[r2SCAN] Bi₂O₃ [R3̄c, No. 167]: calculated energy band gap = 2.54 eV [observed: Bi2O3 (tetragonal): band gap 2.78 eV]
[HSE06] V₂O₅, freestanding sheet, +1.5% uniaxial strain along the shortest lattice vector: calculated energy band gap = 3.60 eV
[PBEsol+D3] H₁₂CuSnN₂O₆ [P1̄, No. 2]: calculated energy band gap = 0.71 eV
[LDA] ordered Ge₁.₅Si₁.₅N₄ [C2, No. 5], ε_biax = +2% in the (010) plane: calculated energy band gap = 2.58 eV
[HSE06] ordered PbZr₀.₅Hf₀.₅O₃ [P4mm, No. 99]: calculated energy band gap = 3.31 eV
[PBEsol] ordered Zr₀.₅Ti₀.₅Cu [P4mm, No. 99], ε_biax = +0.5% in the (001) plane: calculated energy band gap = 0.00 eV
[GW (G0W0 from PBE)] Ga₂AlSb₃ [P3m1, No. 156]: calculated energy band gap = 0.85 eV
[LDA (VWN)] β-GaS [P63/mmc], -1.5% biaxial strain in the (0001) plane: calculated energy band gap = 1.54 eV [observed: unstrained GaS (beta polytype, hexagonal, P63/mmc): band gap 2.59 eV (77 K)]
[r2SCAN] Sc₂O₃ [R3m, No. 160]: calculated energy band gap = 3.44 eV [observed: Sc2O3 (Ia-3): band gap 6.0 eV (approximate)]
[SCAN] ordered Ge₀.₈₇₅Si₀.₁₂₅ [P3m1, No. 156]: calculated energy band gap = 0.23 eV
[revTPSS] ordered In₁.₅Ga₀.₅S₃ [R3, No. 146], ε_biax = -1.5% in the (0001) plane: calculated energy band gap = 0.65 eV
[rev-vdW-DF2] CuZn₆O₇ [R3m, No. 160]: calculated energy band gap = 0.00 eV
[MS2] Mo₃Nb₂VS₁₂, freestanding sheet, +3% in-plane biaxial strain: calculated energy band gap = 0.00 eV
[GW (G0W0 from PBE)] CsCl-type CsBr [Pm-3m]: calculated energy band gap = 6.59 eV [observed: band gap 7.3 eV]
[WC] Ti3Ni3Al2 [Pm], -2% uniaxial strain along [001]: calculated energy band gap = 0.00 eV
[PBEsol] ordered AlAs₀.₅Sb₀.₅ [P4/mmm, No. 123], using the Al₂PSb cell parameters: calculated energy band gap = 0.00 eV